Simulation summary

HSE06@PBE gives the ordered Cd0.5Hg0.5S (11-20) surface (P3m1) (6.2 Å slab) an EA of 4.01 eV.
r2SCAN predicts that a neutral molybdenum-site vacancy in ordered W0.8Mo0.2N (P-6m2) (40-atom supercell, referenced to the pure elements) (remark: doubtful) has a defect formation enthalpy ΔH_f of -1.45 eV.
PET-OMat-S (machine-learned potential) gives Al3 In2 N6 Sc1 (P31m) a formation energy from the elements of -0.89 eV per atom.
PBEsol gives the (100) surface of MgAg3 (I4/mmm) (4.1 Å film) an average nearest-neighbor distance of 2.818 angstrom, a film thickness measured between the outermost atomic centers of 2.167 angstrom and a minimum distance between any two atoms of 2.801 angstrom.
r2SCAN gives F3 In1 (R-3c) a computed VBM–CBM gap of 4.90 eV. As measured, it has a band gap of 8.2 eV.
RPBE gives iron incorporated on the palladium sublattice in Cd3 Pd1 (Pm-3m) (on 1 of 8 sublattice sites) a mean density of states in a window of roughly ±0.4 eV centred on E_F of 0.352 states/eV per atom, a spin polarization near E_F of -12.52 % and a largest atomic spin magnetic moment of 2.668 μ_B.
PET-OMat-S (machine-learned potential) predicts that a neutral scandium-site vacancy (site 1 of 2) in ordered Sc0.75Al0.25N (Pmmm) (+0.75% biaxial strain in the (100) plane (cubic {110}), 32-atom supercell, referenced to the pure elements) has a defect formation enthalpy ΔH_f of 9.09 eV.
LDA predicts that the ordered In0.5Ga0.5Sb (11-20) surface (P3m1) (8.9 Å slab) has an EA of 3.88 eV.
PW91 predicts that germanium incorporated on the silicon sublattice in As1 Mo1 Si1 (P4/nmm) (on 1 of 8 sublattice sites) has a mean density of states in a window of roughly ±0.4 eV centred on E_F of 0.539 states/eV per atom.
MACE-MPA-0 (machine-learned potential) predicts that Ba1 O3 Ti1 (Amm2) has a mean atomic volume of 13.5 A^3/atom. In experiments on Ba1 O3 Ti1 (Amm2), the volume is 12.85 Å³/atom (diffraction).
PBEsol gives nitrogen incorporated on the carbon sublattice (site 2 of 6) in C6 Si5 Sn1 (P3m1) (on 1 of 24 sublattice sites) a cell length a of 3.157 angstrom, a lattice constant c of 15.51 angstrom, a mean dopant–neighbour distance over the 4 closest atoms of 1.946 angstrom and an atomic volume change ΔΩ/Ω_0 of -0.451 %.
PBE0@PBE predicts that the (11-20) surface of Cs2O (R-3m) (8.5 Å film) has a computed VBM–CBM gap of 2.58 eV. In the lab, bulk Cs2O (R-3m) shows a band gap of 2.0 eV (approximate).
WC predicts that the Al1 Si1 Y1 (110) surface (Cmcm) (14.8 Å slab) (remark: doubtful: it includes the strain energy of another functional's geometry) has a surface formation energy of 1.63 J m⁻².
r2SCAN gives the chalcopyrite CuTlSe2 (110) surface (6.2 Å slab) a surface formation energy of 0.35 J m⁻².
PBE+D3(BJ) gives cadmium incorporated on the gallium sublattice (next to 1 Ga, 2 Se and 1 Te) in Ga3 Se1 Te2 (C2/m) (on 1 of 18 sublattice sites) a cell length a of 17.11 angstrom, a b of 4.031 angstrom, a lattice constant c of 10.20 angstrom, a mean dopant–neighbour distance over the 4 closest atoms of 2.714 angstrom and an atomic volume change ΔΩ/Ω_0 of -0.119 %.
PBE+D3(BJ) gives a sheet of CdI2 (R3m) (1 layer) a computed VBM–CBM gap of 2.43 eV. When bulk CdI2 (phase not stated) is measured, the band gap is 3.1 eV (bulk).
PBE+D3(BJ) predicts that Mo1 Nb1 S1 Se3 (P3m1) (remark: doubtful) has a mean density of states in a window of roughly ±0.4 eV centred on E_F of 0.411 states/eV per atom.
PBE predicts that the Na3 P1 Se4 (001) surface (P-421c) (11.2 Å slab) has a computed VBM–CBM gap of 1.52 eV.
HSE06@PBE predicts that the (11-20) surface of Al2GaP2As (P3m1) (5.9 Å film) has an EA of 4.85 eV.
HSE06@PBE predicts that cadmium incorporated on the zinc sublattice (site 3 of 3) in Hg2 Mg1 S6 Zn3 (Cm) (on 1 of 6 sublattice sites) has a computed width of the largest electronic gap close to E_F of 1.945 eV and a computed gap between the highest occupied and lowest unoccupied levels of 1.945 eV.
PBEsol predicts that the (010) surface of ZrO2 (Pnma) (3.4 Å film) has an EA of 2.89 eV. Measurements on ZrO2 (phase not stated) find an electron affinity of 2.4 eV.
PBE+D3(BJ) predicts that tellurium incorporated on the arsenic sublattice (site 2 of 2) in As2 In6 P3 Sb1 (P3m1) (on 1 of 6 sublattice sites) (remark: doubtful: it includes the strain energy of another functional's geometry) has a ΔE_sub of 0.33 eV.
PBE+D3 gives Hg3S2Se (Cm) a mean atomic volume of 27.1 A^3/atom.
PBE gives Nb2 Sn1 V1 (Ama2) a mean density of states in a window of roughly ±0.2 eV centred on E_F of 1.395 states/eV per atom.
PBE gives the N1 Sr2 (11-20) surface (R-3m) (3.8 Å slab) (remark: doubtful: it includes the strain energy of another functional's geometry) a surface formation energy of 0.42 J m⁻².
r2SCAN gives lead incorporated on the potassium sublattice in perovskite KTaO3 (x_Pb = 12.5%) a computed width of the largest electronic gap close to E_F of 2.735 eV and a computed gap between the highest occupied and lowest unoccupied levels of 0.000 eV. As measured, undoped KTaO3 (perovskite, Pm-3m) has a band gap of 3.5 eV.
vdW-DF-C09 gives the Ge1 Mg1 N2 (11-20) surface (P3m1) (6.4 Å slab) a computed smallest direct gap of 1.108 eV. In the lab, Ge1 Mg1 N2 (Pna21) shows a band gap of 4.28 eV (film, optical transmittance).
PBE gives the Ge1 O4 Ru1 (010) surface (Cmmm) (6.3 Å slab) a mean density of states in a window of roughly ±0.2 eV centred on E_F of 0.546 states/eV per atom.
SevenNet-l3i5 (machine-learned potential) gives the Ca1 Li2 Si1 (110) surface (P4/mmm) (10.0 Å slab) a surface formation energy of 0.34 J m⁻².
PBEsol gives ordered CdSe0.5Te0.5 (Cm) a mean atomic volume of 31.2 A^3/atom.
LDA predicts that the hexagonal close-packed Ni (0001) surface (4.0 Å slab) has a surface formation energy of 2.38 J m⁻². Experiment gives Ni (Fm-3m) a mean surface energy of 1.81 J/m² (solid at melting point).
WC predicts that the Hf1 Nb1 O4 (001) surface (I41/a) (7.8 Å slab) has a mean density of states in a window of roughly ±0.2 eV centred on E_F of 0.844 states/eV per atom.